First-principles data

r²SCAN run on monoclinic MgAg8Al2 [C2/m] finished: mean atomic volume = 16.9 Å³ per atom
r²SCAN run on monoclinic SrPd2Al8 [C2/m] finished: mean atomic volume = 18.1 Å³ per atom
r²SCAN run on tetragonal Ta2Be [I4/mcm] finished: mean atomic volume = 14.8 Å³ per atom
r2SCAN+rVV10 run on triclinic C9H7Mo2N7O6 [P-1] finished: mean atomic volume = 10.9 Å³ per atom
r²SCAN run on trigonal Rb3CaZn2F9 [P-3m1] finished: mean atomic volume = 15.0 Å³ per atom
r²SCAN run on HfCoCuAl [F-43m] finished: mean atomic volume = 14.3 Å³ per atom
r²SCAN run on rhombohedral NiAu4Sn10 [R-3m] finished: mean atomic volume = 24.2 Å³ per atom
r2SCAN+U run on rhombohedral SrFeTi(PO4)3 [R3c] finished: mean atomic volume = 13.1 Å³ per atom
r2SCAN+rVV10 run on orthorhombic CsCa2Cl5 [Immm] finished: mean atomic volume = 27.4 Å³ per atom
r2SCAN+rVV10 run on monoclinic GdCuI [C2/m] finished: mean atomic volume = 27.9 Å³ per atom
r²SCAN run on orthorhombic Sr2NiPt2 [Immm] finished: mean atomic volume = 22.2 Å³ per atom
r²SCAN run on tetragonal Hf3Mn2Ga [P4/mmm] finished: mean atomic volume = 16.5 Å³ per atom
r2SCAN+rVV10 run on triclinic C20H20Cl2N2O4 [P-1] finished: mean atomic volume = 9.6 Å³ per atom [measured: volume = 10.02 Å³/atom (100 K, diffraction)]
r²SCAN run on hexagonal MnRuIr6 [P-6m2] finished: mean atomic volume = 14.0 Å³ per atom
r²SCAN run on rhombohedral K7BaY2B15O30 [R32] finished: mean atomic volume = 14.1 Å³ per atom [measured: volume = 13.92 Å³/atom (296 K, diffraction)]
r²SCAN run on rhombohedral CuMgTi(PO4)3 [R3c] finished: mean atomic volume = 11.8 Å³ per atom